Calculated properties

Within PBEsol, InGaBAs<sub>3</sub> in Imm2, no. 44 (remark: without LO-TO splitting) is found to have a highest phonon wavenumber at q = 0 (without LO–TO splitting) of 550 1/cm.

Within PET-OMAD-S (machine-learned potential), TiTaNb<sub>2</sub>C<sub>4</sub> in I-4m2, no. 119 (remark: without LO-TO splitting) is found to have a highest phonon wavenumber at q = 0 (without LO–TO splitting) of 650 1/cm.

CdCu<sub>2</sub>S<sub>2</sub> in I4/mmm, no. 139 was studied in PET-OMat-S (machine-learned potential) (remark: without LO-TO splitting), where its highest phonon wavenumber at q = 0 (without LO–TO splitting) equals 256 1/cm.

defect chalcopyrite CdGa<sub>2</sub>Se<sub>4</sub> was studied in PET-OMAD-S (machine-learned potential) (remark: without LO-TO splitting), where its highest phonon wavenumber at q = 0 (without LO–TO splitting) equals 249 1/cm. Experimentally, CdGa2Se4 (I-4) has a highest zone-centre phonon of 257 cm⁻¹ (single crystal, room-temperature Raman).

Within PBEsol, SnZrSe4 in I-4 (remark: without LO-TO splitting) is found to have a highest phonon wavenumber at q = 0 (without LO–TO splitting) of 266 1/cm.

Within PET-OMAD-S (machine-learned potential), half-Heusler TiCoSb (under 8 GPa) (remark: without LO-TO splitting) is found to have a highest phonon wavenumber at q = 0 (without LO–TO splitting) of 278 1/cm. Measurements on TiCoSb (half-Heusler, F-43m) at ambient pressure find a highest zone-centre phonon of 264 cm⁻¹ (300 K, Raman spectroscopy).

Within PBEsol, NbSiC2 in R3m (remark: without LO-TO splitting) is found to have a highest phonon wavenumber at q = 0 (without LO–TO splitting) of 699 1/cm.

inverse perovskite Ca<sub>3</sub>PbO was studied in PBEsol (remark: without LO-TO splitting), where its highest phonon wavenumber at q = 0 (without LO–TO splitting) equals 287 1/cm.